Benchmark for (N2H5)(H2PO4) (P212121)

Volume. Calculations give 8.03 Å³/atom with r²SCAN+rVV10. In the lab it is 8.42 Å³/atom (diffraction).